{"formula": "tetragonal NaAgIn2S4", "sg": "I-4", "xc": "MACE-MPA-0+D3(BJ) (machine-learned potential)", "remark": "without LO-TO splitting", "highest phonon wavenumber at q = 0 (without LO–TO splitting) [cm-1]": 320}
{"formula": "rhombohedral NaPbSeI", "sg": "R3m", "xc": "PBEsol", "atomic volume [Å³/atom]": 30.8}
{"formula": "scheelite-type YVO4", "sg": "I41/a", "xc": "HSE06", "calculated band gap [eV]": 4.53, "lab value": "YVO4 (I41/amd): band gap = 3.7 eV (host lattice of activated phosphor)"}
{"formula": "tetragonal GeSi3", "sg": "I-42d", "case": "uniaxial strain ∥ [100]: +3%", "xc": "PBEsol", "atomic volume [Å³/atom]": 20.9}
{"formula": "zinc-blende gallium(III) antimonide", "sg": "F-43m", "xc": "optB86b-vdW", "remark": "without LO-TO splitting", "highest phonon wavenumber at q = 0 (without LO–TO splitting) [cm-1]": 215, "lab value": "highest zone-centre phonon = 225.6 cm⁻¹ (zinc blende, Raman scattering)"}
{"formula": "cubic YScCuAg", "sg": "F-43m", "xc": "optB88-vdW", "heat of formation [eV per atom]": -0.30}
{"formula": "cubic Nb3Ni", "sg": "Pm-3n", "xc": "LDA", "DOS near E_F (about ±0.2 eV) [states/eV per atom]": 1.118}
{"formula": "tetragonal ScGa4N5", "sg": "I4/m", "xc": "PET-MAD-S 1.6 (machine-learned potential)", "minimum optical phonon frequency ω_min at the Γ point (imaginary modes negative) [cm-1]": 84.98}